Calculated properties

We ran hybrid DFT (HSE06) on Sc$_{5}$RbTe$_{4}$Se$_{4}$ (Cm) (+3.6% biaxial strain in the (001) plane, other dimensions held) and found that its calculated E$_{g}$ is 1.60 eV.
We ran rSCAN on Al$_{2}$Ti (Pmmn) (-0.75% biaxial strain in the (001) plane) and found that its calculated E$_{g}$ is 0.00 eV.
When SnSrTeO$_{6}$ (P312) is calculated with PBE0, the calculated E$_{g}$ is 5.40 eV.
When Ta2Se5 (Pmmn) is calculated with HSE06+D3(BJ), the calculated E$_{g}$ is 1.12 eV.
When BiCd$_{3}$Cl$_{3}$ (Pm) is calculated with PBEsol+D3(BJ) (remark: doubtful: the cells may differ in a second way, such as a distortion that only some of them made, so their differences needn't come from the stated change), the calculated E$_{g}$ is 0.53 eV.
We ran DFT (PBEsol) on AlMn$_{2}$B$_{2}$ MAB phase (+2.4% biaxial strain in the (001) plane, other dimensions held) and found that its calculated E$_{g}$ is 0.00 eV. In the lab, unstrained AlMn2B2 (Cmmm) shows a band gap of 0 eV (metallic, no gap).
When Cu$_{3}$Ir (C2/m) (+2% biaxial strain in the (001) plane, other dimensions held) is calculated with DFT (LDA), the calculated E$_{g}$ is 0.00 eV.
We ran hybrid DFT (HSE06) on Sn$_{2}$TiSc$_{3}$N$_{2}$ (P3m1) (+0.8% biaxial strain in the (0001) plane) and found that its calculated E$_{g}$ is 0.00 eV.
When C$_{52}$H$_{62}$Si$_{2}$ (P$\bar{1}$) (at 3 GPa) is calculated with r2SCAN+D3(BJ), the calculated E$_{g}$ is 0.55 eV.
When Ni$_{2}$Nb (I4/mmm) is calculated with WC, the calculated E$_{g}$ is 0.00 eV.
When Ga2Sc3N5 (C2/m) (+2% biaxial strain in the (010) plane) is calculated with DFT (PBEsol), the calculated E$_{g}$ is 1.08 eV.
When Al$_{2}$Ga$_{2}$P$_{3}$Sb (Cm) is calculated with DFT (r2SCAN), the calculated E$_{g}$ is 1.04 eV.